[LDA] r-BN (R3m), at 3 GPa: wavenumber of the lowest-lying optical phonon at the Brillouin zone centre (negative if imaginary) = 703.7 cm-1
[PET-OMAD-S+D3(BJ) (machine-learned potential)] ordered ZnS0.5Te0.5 (No. 115), uniaxial strain ε = +0.8% along [001]: cell volume per atom = 22.7 Å³ per atom
[r2SCAN] Ba4SnSiTe8 (Pm) (remark: doubtful): one-third of the trace of the high-frequency dielectric tensor = 6.497, n∞ (orientational average) = 2.549
[PET-OMat-S (machine-learned potential)] RbMg4P2Bi (No. 123): elastic stiffness constant C44 = 0.88 GPa, νH = 0.348
[LDA] SnAg4 (No. 12): electronic density of states near the Fermi level (within about 0.2 eV) = 0.277 states/eV per atom
[LDA (VWN)] RuWV2Ta2 (No. 99): electronic density of states near the Fermi level (within about 0.4 eV) = 0.697 states/eV per atom
[PBEsol] MgBaB2O5 (No. 5): arithmetic mean of the Voigt and Reuss shear moduli = 25.98 GPa, Young's modulus E in the Hill approximation = 67.66 GPa, νH = 0.302, vL (polycrystal) = 4.942 km s⁻¹, polycrystalline transverse sound velocity = 2.632 km s⁻¹
[PBEsol] Ta2NbPd (P4/mmm): wavenumber of the lowest-lying optical phonon at the Brillouin zone centre (negative if imaginary) = 88.38 cm-1
[PBEsol] TiO2-II, (001) in-plane biaxial strain of -1.5%: wavenumber of the lowest-lying optical phonon at the Brillouin zone centre (negative if imaginary) = 150.8 cm-1, one-third of the trace of the high-frequency dielectric tensor = 7.500, n∞ (orientational average) = 2.739; vs measured: unstrained TiO2 (phase not stated): refractive index 2.586; unstrained TiO2 (rutile, P42/mnm): electronic permittivity 7.33 (low temperature)
[HSE06] Mo5V3 (No. 123), external pressure of 16 GPa (remark: doubtful: the average over energy may be far from the value at the Fermi level itself, and can even change the other way): electronic density of states near the Fermi level (within about 0.2 eV) = 0.424 states/eV per atom
[PBEsol] Mg5Y (Cmmm), +1.2% shear strain between [001] and [100]: calculated electronic band gap = 0.00 eV
[HSE06] AuLiH2 (No. 166), uniaxial strain ε = -1% along [11-20]: lattice constant c = 14.38 angstrom, theoretical density = 7.947 g/cm3, ⟨dNN⟩ = 1.735 angstrom, shortest H–neighbor distance in the first coordination shell = 1.647 angstrom, distance from hydrogen to the furthest atom in its first coordination sphere = 1.647 angstrom, mean strain normal to the load axis = 0.227 %
[r²SCAN+D3(BJ)-ATM] layered perovskite TiSr2O4: ε(0) = 52.7; vs measured: static permittivity 42 (polycrystal, microwave dielectric measurement)
[PET-OMat-S (machine-learned potential)] Ag3K3Sb2 (No. 166): elastic stiffness constant C44 = 8.37 GPa, νH = 0.325, vL (polycrystal) = 2.578 km s⁻¹, polycrystalline transverse sound velocity = 1.313 km s⁻¹, elastic-constant Debye temperature TD = 137.6 K
[r²SCAN+SOC] ZnAg2GeS3Te (No. 8): formation enthalpy = -0.38 eV/atom
[HSE06] SnCaTe2 (No. 123): cell volume per atom = 32.4 Å³ per atom
[HSE06] Al2GaIn3N6 (No. 156), (0001) in-plane biaxial strain of -1.2%: (0001) out-of-plane strain = 0.700 %
[r²SCAN+rVV10] GaSb3STe5 (R3m), at 4 GPa: cell volume per atom = 27.2 Å³ per atom
[HSE06] ordered Ge0.75Si0.25 (No. 164): calculated direct gap Eg,dir = 0.886 eV
[SOGGA] Hg3BeTe3S (No. 160): directionally averaged hole effective mass (harmonic mean) = 0.115 m_e, largest normal-mode wavenumber at the simulation cell's Brillouin-zone center = 537.6 cm-1, energy relative to the composition-weighted average of BeHg3Te4 and BeHg3S4 in their P-43m forms = 20.49 meV/atom
[vdW-DF] Co3NiSi4 (No. 146): electronic density of states near the Fermi level (within about 0.2 eV) = 0.392 states/eV per atom
[BEEF-vdW] YNiAl2 (Cmcm): formation enthalpy = -0.65 eV/atom
[r²SCAN+D3(BJ)] ZrSeS (No. 10): formation enthalpy = -1.73 eV/atom
[PBEsol on HSE06 bands with spin–orbit coupling] zinc-blende CdS (F-43m), +2% uniaxial strain along [110]: electron mobility (directional average, 300 K) = 407.5 cm² V⁻¹ s⁻¹, electron mobility parallel to the applied stress at 300 K = 418.0 cm² V⁻¹ s⁻¹, electron mobility μe at 300 K averaged over directions normal to the stress axis = 402.2 cm² V⁻¹ s⁻¹, directionally averaged hole mobility at 300 K = 33.66 cm² V⁻¹ s⁻¹, hole mobility parallel to the applied stress at 300 K = 27.36 cm² V⁻¹ s⁻¹, mean transverse hole mobility μh (⊥ loading axis, T = 300 K) = 36.81 cm² V⁻¹ s⁻¹; vs measured: unstrained CdS (sphalerite, F-43m): electron mobility 20 cm²/(V s); unstrained CdS (wurtzite, P63mc): hole mobility 48 cm²/(V s)